formula; symmetry; observed; method; volume [Å³/atom]
NaNbMoO6; No. 8; -; optB86b-vdW; 13.7
BiBr2Cl; No. 63; -; HSE06+D3; 27.3
BaS2; No. 140; BaS2 (C2/c): volume 29.04 Å³/atom (diffraction); r2SCAN+rVV10; 27.2
CsAlSe2; C2/c; -; r²SCAN; 34.8